## bcc Rb
GGA-PBEsol results
lattice parameter along the a axis: 5.569 angstrom
calculated density: 1.643 g/cm³
average nearest-neighbor distance: 4.823 angstrom
observed: a = 5.605 Å (bcc), density = 1.53 g/cm³ (bc cubic, 293 K)

## ZrSi5C5Sn (P3m1)
GGA-PBEsol results
V/N: 13 Å^3/atom

## Sr3Nb2TiO9 (P-3m1), -0.75% uniaxial strain along [0001]
GGA-PBEsol results
lattice parameter along the a axis: 5.638 angstrom
cell parameter along the c axis: 6.844 angstrom
calculated density: 5.645 g/cm³
average nearest-neighbor distance: 2.142 angstrom
shortest center-to-vertex distance in the O coordination polyhedron: 1.970 angstrom
maximum first-shell O–neighbour separation r<sub>max</sub>: 2.007 angstrom

## Zn2SnGeN4 (Pc)
PET-OMat-S (machine-learned potential) results
G<sub>VRH</sub>: 76.85 GPa
isotropic Young's modulus in the Voigt–Reuss–Hill (VRH) scheme: 195.3 GPa
ν<sub>VRH</sub>: 0.271
polycrystalline longitudinal elastic wave velocity v<sub>l</sub>: 6.322 km/s
S-wave velocity of the polycrystalline material: 3.545 km/s
Debye temperature from elastic constants: 501.7 K

## hexagonal ordered InSe<sub>0.5</sub>S<sub>0.5</sub> (P6<sub>3</sub>mc, no. 186)
PBE+D3(BJ) results
B<sub>0</sub>: 28 GPa

## rhombohedral ordered Ge<sub>0.5</sub>Si<sub>2.5</sub>N<sub>4</sub> (R-3m, no. 166), -1% biaxial strain in the (0001) plane
PET-OMat-S (machine-learned potential) results
strain energy: 4.085 meV per atom
direction-averaged in-plane stress σ<sub>ip</sub> (positive for tension): -7.698 GPa

## Sr3HfTi2O9 (P4/mmm), -1.6% biaxial strain in the (110) plane
r2SCAN meta-GGA results
(110) out-of-plane strain: 1.048 %

## trigonal PdRb<sub>2</sub>C<sub>2</sub> (P-3m1, no. 164)
GGA-PBEsol results
B<sub>0</sub>: 35 GPa

## monoclinic ordered Sb<sub>2</sub>Te<sub>0.75</sub>Se<sub>2.25</sub> (Pm, no. 6), -1% uniaxial strain along [010]
HSE06 hybrid DFT results
calculated band gap: 0.9 eV

## monoclinic Nb<sub>2</sub>Se<sub>3</sub> (P2<sub>1</sub>/m, no. 11), -1% biaxial strain in the (001) plane
r2SCAN meta-GGA results
lattice parameter along the a axis: 6.534 angstrom
cell length b: 3.435 angstrom
cell parameter along the c axis: 9.327 angstrom
calculated density: 6.903 g/cm³
average nearest-neighbor distance: 2.574 angstrom
shortest center-to-vertex distance in the Nb coordination polyhedron: 2.511 angstrom
observed: Nb2Se3 (P21/m): a = 6.503, b = 3.434, c = 9.215 Å (diffraction, on the paper's own axes); unstrained Nb2Se3 (Mo2S3 type, P21/m): density = 7.012 g/cm³ (X-ray density, X-ray diffraction)

## tetragonal GeSb<sub>2</sub>Se<sub>4</sub> (I-4m2, no. 119)
MACE-MPA-0 (machine-learned potential) results
remark: without LO-TO splitting
top zone-centre optical mode: 142 cm^-1

## orthorhombic CdNa<sub>2</sub>Se<sub>2</sub> (Ibam, no. 72)
DFT-LDA results
hole effective mass (harmonic mean over directions): 0.392 m₀

## monoclinic Ge (C2/m, no. 12)
GGA-PBEsol results
calculated density: 6.544 g/cm³
average nearest-neighbor distance: 2.876 angstrom
lattice parameter along the a axis: 4.331 angstrom
cell length b: 3.786 angstrom
cell parameter along the c axis: 3.111 angstrom
conventional unit-cell parameter β: 133.7 degrees
observed: Ge (α, Fd-3m): density = 5.32 g/cm³

## tetragonal zircon VBiO<sub>4</sub>
GLLB-SC results
calculated minimum vertical band gap: 3.884 eV

## trigonal Ti<sub>3</sub>Sr<sub>2</sub>BaO<sub>9</sub> (P-3m1, no. 164), +0.5% biaxial strain in the (0001) plane
r2SCAN meta-GGA results
calculated band gap: 2.2 eV

## CdI2-type MgI<sub>2</sub>
HSE06@PBE results
calculated minimum vertical band gap: 4.743 eV

## MgZnO2 (C2/m), +3% biaxial strain in the (001) plane
GGA-PBEsol results
lattice parameter along the a axis: 10.25 angstrom
cell length b: 3.092 angstrom
cell parameter along the c axis: 5.093 angstrom
calculated density: 5.109 g/cm³
average nearest-neighbor distance: 2.068 angstrom
shortest center-to-vertex distance in the Mg coordination polyhedron: 2.062 angstrom

## VSnS<sub>4</sub>, ultrathin sheet
GGA-PBE results
net spin moment: 0.1 Bohr magnetons per atom

## Tl3ClBr2 (P-6m2), -2.4% biaxial strain in the (0001) plane
GGA-PBEsol results
hole effective mass (harmonic mean over directions): 0.407 m₀

## hexagonal V<sub>3</sub>Al<sub>3</sub>N<sub>8</sub> (P-6, no. 174)
GGA-PBEsol results
remark: doubtful
formation energy from the elements: -1.0 eV atom⁻¹

## Re3O4 (R-3m)
TPSS results
N(E) within ~0.4 eV of E<sub>F</sub>: 0.449 states/eV per atom

## chalcopyrite AlAgTe<sub>2</sub>, +3% uniaxial strain along [100], other dimensions held
rev-vdW-DF2 results
calculated minimum vertical band gap: 1.097 eV
observed: unstrained AlAgTe2 (I-42d): band gap = 2.27 eV (300 K, room-temperature measurement quoted from Tell et al.)

## hexagonal AlInO<sub>3</sub> (P6<sub>3</sub>/mmc, no. 194)
HSE06 hybrid DFT results
calculated band gap: 4.0 eV

## tetragonal ordered Ge<sub>0.5</sub>Si<sub>0.5</sub>O<sub>2</sub> (I4<sub>1</sub>md, no. 109), +1% uniaxial strain along [110]
GGA-PBEsol results
electron effective mass m*: 0.34 m₀

## monoclinic MoW<sub>2</sub>Ta (P2/m, no. 10), +0.75% biaxial strain in the (001) plane
MACE-MPA-0 (machine-learned potential) results
strain energy: 2.630 meV per atom
direction-averaged in-plane stress σ<sub>ip</sub> (positive for tension): 3.367 GPa

## Ca2AlTaO6 (I4/m), at 16 GPa
DFT-LDA results
electron effective mass m*: 1.26 m₀

## MnCo (R-3m), +1% uniaxial strain along [11-20]
GGA-PBE results
cell parameter along the c axis: 12.10 angstrom
calculated density: 8.946 g/cm³
average nearest-neighbor distance: 2.451 angstrom
shortest center-to-vertex distance in the Co coordination polyhedron: 2.451 angstrom
maximum first-shell Co–neighbour separation r<sub>max</sub>: 2.477 angstrom
mean transverse strain ε<sub>trans</sub>: -0.253 %

## orthorhombic TaPb<sub>2</sub>ScO<sub>6</sub> (Pmm2, no. 25)
GGA-PBE results
electron effective mass m*: 0.35 m₀

## BaZrS3 (P63/mmc)
GGA-PBE results
V/N: 26 Å^3/atom

## cubic CaC<sub>6</sub> (Pm-3m, no. 221)
DFT-LDA results
V/N: 8 Å^3/atom

## tetragonal HfSnO<sub>4</sub> (P-42<sub>1</sub>m, no. 113)
r2SCAN meta-GGA results
V/N: 12 Å^3/atom

## monoclinic Ni<sub>2</sub>PdPtSi<sub>4</sub> (Pm, no. 6), -1.2% biaxial strain in the (010) plane
GGA-PBE results
maximum first-shell Si–neighbour separation r<sub>max</sub>: 2.642 angstrom
(010) out-of-plane strain: 1.695 %